* silver subfluoride (Ag$_{2}$F): MACE-MPA-0 (machine-learned potential) (remark: without LO-TO splitting) highest zone-center phonon 245 cm⁻¹
* zinc-blende HgTe, 4 GPa: DFT (PBEsol) (remark: without LO-TO splitting) highest zone-center phonon 130 cm⁻¹; vs measured: HgTe (zinc blende, F-43m): highest zone-centre phonon = 116 cm⁻¹ (film, 1.5 K, resonant Raman scattering)